Calculated properties

* Mg2ZnHgSeTe3 in Aem2: PBE D_calc 5.056 g/cc, average nearest-neighbor distance 2.659 Å, unit cell dimension a 9.000 Å, b-axis lattice constant 9.007 Å, lattice parameter c 12.58 Å, mean bond length at the Hg site for 4-fold coordination 2.849 Å
* PdIr2PtGe2Si2 in Pm: PBEsol D_calc 12.27 g/cc, average nearest-neighbor distance 2.421 Å, unit cell dimension a 5.480 Å, b-axis lattice constant 3.589 Å, lattice parameter c 6.108 Å, lattice parameter β (conventional cell) 90.29 deg
* Ga3InTe4 in I-42m: PBEsol D_calc 6.329 g/cc, average nearest-neighbor distance 2.847 Å, unit cell dimension a 8.006 Å, lattice parameter c 6.831 Å, mean bond length at the In site for 4-fold coordination 2.813 Å, mean bond length at the Ga site for 4-fold coordination 3.100 Å
* CrVO4-type InPO4: PBEsol D_calc 4.756 g/cc, average nearest-neighbor distance 1.634 Å, unit cell dimension a 5.337 Å, b-axis lattice constant 8.046 Å, lattice parameter c 6.824 Å, mean bond length at the P site for 4-fold coordination 1.550 Å [observed: density 4.9 g/cm³ (orthorhombic, 298 K), a = 5.308, b = 7.851, c = 6.767 Å (diffraction, on the paper's own axes)]
* Ga2Pt5Pd in I4/mmm: PBE D_calc 16.61 g/cc, average nearest-neighbor distance 2.782 Å, unit cell dimension a 5.577 Å, lattice parameter c 7.852 Å, mean bond length at the Pt site for 12-fold coordination 2.784 Å, mean bond length at the Pd site for 12-fold coordination 2.784 Å
* alpha-InI3O9: PBE D_calc 4.759 g/cc, average nearest-neighbor distance 1.858 Å, unit cell dimension a 9.669 Å, lattice parameter c 5.513 Å, mean bond length at the In site for 6-fold coordination 2.186 Å [observed: a = 9.541, c = 5.266 Å (293 K, diffraction)]
* Al6Ag2ZnNb4Si3 in Pmm2: PBEsol D_calc 6.019 g/cc, average nearest-neighbor distance 2.627 Å, unit cell dimension a 3.710 Å, b-axis lattice constant 7.454 Å, lattice parameter c 8.967 Å, mean bond length at the Zn site for 12-fold coordination 2.817 Å
* GaLiSeS in Cm: PBEsol D_calc 3.629 g/cc, average nearest-neighbor distance 2.305 Å, unit cell dimension a 13.28 Å, b-axis lattice constant 3.896 Å, lattice parameter c 6.740 Å, lattice parameter β (conventional cell) 99.92 deg
* Ti4S4TeSe3 in P3m1: PBE+D3(BJ) D_calc 4.725 g/cc, average nearest-neighbor distance 2.462 Å, unit cell dimension a 6.863 Å, lattice parameter c 5.895 Å, mean bond length at the Se site for 3-fold coordination 2.562 Å, mean bond length at the Te site for 3-fold coordination 2.765 Å
* GeSeS in Cc: PBE D_calc 3.204 g/cc, average nearest-neighbor distance 2.300 Å, unit cell dimension a 8.497 Å, b-axis lattice constant 11.40 Å, lattice parameter c 12.45 Å, lattice parameter β (conventional cell) 108.7 deg [observed: GeSeS (α): density 4 g/cm³]
* Ta4AsP3 in C2: PBE D_calc 11.35 g/cc, average nearest-neighbor distance 2.542 Å, unit cell dimension a 4.766 Å, b-axis lattice constant 11.48 Å, lattice parameter c 4.765 Å, lattice parameter β (conventional cell) 90.33 deg
* AuK5AsP in P63mc: PBEsol D_calc 3.179 g/cc, average nearest-neighbor distance 2.939 Å, unit cell dimension a 5.640 Å, lattice parameter c 18.89 Å, mean nearest-neighbour distance of As 2.507 Å, mean nearest-neighbour distance of P 2.364 Å
* CsKAg2TiTe4 in Pma2: r2SCAN D_calc 4.963 g/cc, average nearest-neighbor distance 2.938 Å, unit cell dimension a 15.02 Å, b-axis lattice constant 6.494 Å, lattice parameter c 6.492 Å, mean bond length at the Cs site for 18-fold coordination 4.236 Å
* Ga2InPt3La3 in Amm2: r2SCAN D_calc 10.30 g/cc, average nearest-neighbor distance 2.844 Å, unit cell dimension a 4.139 Å, b-axis lattice constant 12.86 Å, lattice parameter c 7.609 Å, mean bond length at the In site for 12-fold coordination 3.191 Å
* La2SOTe in I-4m2: PBEsol D_calc 5.889 g/cc, average nearest-neighbor distance 2.799 Å, mean bond length at the O site for 4-fold coordination 2.584 Å, mean bond length at the S site for 4-fold coordination 2.584 Å
* Hf2Nb4B5 in C2: PBE D_calc 8.551 g/cc, average nearest-neighbor distance 2.281 Å, unit cell dimension a 5.712 Å, b-axis lattice constant 9.877 Å, lattice parameter c 5.742 Å, lattice parameter β (conventional cell) 110.2 deg
* Ta3NbO8 in P2/m: PBE D_calc 8.792 g/cc, average nearest-neighbor distance 2.019 Å, unit cell dimension a 4.980 Å, b-axis lattice constant 2.904 Å, lattice parameter c 9.976 Å, lattice parameter β (conventional cell) 90.13 deg
* L10 NiFe in P4/mmm: PBEsol D_calc 8.840 g/cc, average nearest-neighbor distance 2.468 Å, mean bond length at the Fe site for 12-fold coordination 2.478 Å, mean bond length at the Ni site for 12-fold coordination 2.478 Å [observed: NiFe (tetrataenite, P4/mmm): density 8.275 g/cm³ (calculated from cell)]
* NbTaLuYO8 in P2: r2SCAN D_calc 7.632 g/cc, average nearest-neighbor distance 1.970 Å, unit cell dimension a 5.090 Å, b-axis lattice constant 5.419 Å, lattice parameter c 5.281 Å, lattice parameter β (conventional cell) 96.02 deg
* MgZn2SiO5 in P4/nmm: PBE D_calc 4.449 g/cc, average nearest-neighbor distance 1.821 Å, unit cell dimension a 6.527 Å, lattice parameter c 4.611 Å, mean bond length at the Zn site for 5-fold coordination 2.178 Å, mean bond length at the Mg site for 5-fold coordination 2.039 Å
* SnZr2Hf3O2 in C2: PBEsol D_calc 10.40 g/cc, average nearest-neighbor distance 2.219 Å, unit cell dimension a 9.728 Å, b-axis lattice constant 5.546 Å, lattice parameter c 5.156 Å, lattice parameter β (conventional cell) 94.27 deg
* GaAl5SbAs5 in Pm: PBEsol D_calc 4.064 g/cc, average nearest-neighbor distance 2.471 Å, unit cell dimension a 7.050 Å, b-axis lattice constant 4.076 Å, lattice parameter c 9.968 Å, lattice parameter β (conventional cell) 90.09 deg
* Au9Cd3Sn2Pb in R3: PBEsol D_calc 13.50 g/cc, average nearest-neighbor distance 2.771 Å, unit cell dimension a 7.954 Å, lattice parameter c 17.20 Å, mean bond length at the Pb site for 11-fold coordination 3.119 Å, mean bond length at the Sn site for 11-fold coordination 3.082 Å
* Sc4Zr3O12 in R-3: PBE D_calc 4.601 g/cc, average nearest-neighbor distance 2.076 Å, unit cell dimension a 5.388 Å, lattice parameter c 27.79 Å, mean bond length at the Zr site for 6-fold coordination 2.123 Å [observed: a = 9.37, c = 8.71 Å (X-ray diffraction)]
* Pt2HfSe2S3Te in Cm: r2SCAN+D3(BJ) D_calc 7.826 g/cc, average nearest-neighbor distance 2.467 Å, unit cell dimension a 18.42 Å, b-axis lattice constant 3.663 Å, lattice parameter c 5.988 Å, lattice parameter β (conventional cell) 93.25 deg
* TeSe in P2: r2SCAN+D3(BJ) D_calc 5.531 g/cc, average nearest-neighbor distance 2.542 Å, mean bond length at the Te site for 2-fold coordination 2.665 Å, mean bond length at the Se site for 2-fold coordination 2.546 Å
* Si7Ge in P-43m: PBE D_calc 2.675 g/cc, average nearest-neighbor distance 2.380 Å, unit cell dimension a 5.508 Å, mean bond length at the Ge site for 4-fold coordination 2.415 Å, mean bond length at the Si site for 4-fold coordination 2.381 Å
* Pd3LiPt6 in Pm: PBEsol D_calc 17.10 g/cc, average nearest-neighbor distance 2.693 Å, unit cell dimension a 4.702 Å, b-axis lattice constant 2.734 Å, lattice parameter c 11.42 Å, lattice parameter β (conventional cell) 98.14 deg
* HfTi3O8 in C222: PBEsol D_calc 5.208 g/cc, average nearest-neighbor distance 1.937 Å, unit cell dimension a 5.398 Å, b-axis lattice constant 9.841 Å, lattice parameter c 5.403 Å, mean bond length at the Ti site for 6-fold coordination 1.959 Å
* NbLi3Te3S in R3m: PBEsol D_calc 3.396 g/cc, average nearest-neighbor distance 2.457 Å, unit cell dimension a 8.659 Å, lattice parameter c 11.94 Å, mean bond length at the S site for 4-fold coordination 2.388 Å, mean bond length at the Te site for 4-fold coordination 2.753 Å
* TiHfLi2K2N4 in I-42m: PBE D_calc 3.760 g/cc, average nearest-neighbor distance 2.175 Å, unit cell dimension a 5.183 Å, lattice parameter c 12.31 Å, mean bond length at the Ti site for 4-fold coordination 1.973 Å, mean bond length at the Hf site for 4-fold coordination 2.092 Å
* Si4Ge3C in P-43m: PBEsol D_calc 3.963 g/cc, average nearest-neighbor distance 2.143 Å, unit cell dimension a 5.234 Å, mean bond length at the Ge site for 4-fold coordination 2.365 Å, mean bond length at the C site for 4-fold coordination 2.010 Å